B2 AlFe, +2% (001) biaxial strain
functional: DFT (r2SCAN)
magnetic moment: 0.98 μB/atom

PVS2Se2 [P3m1, no. 156]
functional: PBE+D3(BJ)
magnetic moment: 0.14 μB/atom

NiO [Fm-3m, no. 225]
functional: DFT (PBE)
magnetic moment: 0.88 μB/atom

NiCo2Fe3 [P4/mmm, no. 123]
functional: DFT (PBE)
magnetic moment: 2.08 μB/atom

FeNi3 [Pmmn, no. 59], +3% [100]/[001] shear strain
functional: DFT (PBEsol)
magnetic moment: 1.12 μB/atom
observed: unstrained FeNi3 (Pm-3m): saturation moment per atom = 1.183 μB (magnetic induction)

Ru2BaSrO6 [Fm-3m, no. 225], pressurized to 2 GPa
functional: AM05
magnetic moment: 0.23 μB/atom

Cs4FeGe2O7 [P-1]
functional: PBE+U
magnetic moment: 0.29 μB/atom

monoclinic Fe3Se4 [C2/m], spins ferromagnetic
functional: DFT (PBEsol)
magnetic moment: 0.64 μB/atom
observed: Fe3Se4 (C2/m): saturation moment per atom = 0.09857 μB (experimental value quoted from Adachi 1961)

Ir6AgNi [P-6m2]
functional: vdW-DF-C09
magnetic moment: 0.10 μB/atom

HgMnAl4Se8 [F-43m]
functional: DFT (PBEsol)
remark: not the ground state
magnetic moment: 0.36 μB/atom

NdO2 [Fm-3m, no. 225], pressurized to 4 GPa
functional: WC
magnetic moment: 0.67 μB/atom

Heusler SnNi2Mn [Fm-3m, no. 225], under uniaxial strain of +2% in the [110] direction, other dimensions fixed
functional: DFT (PBEsol)
magnetic moment: 1.00 μB/atom
observed: unstrained SnNi2Mn (L2_1 Heusler, Fm-3m): saturation moment per atom = 1.05 μB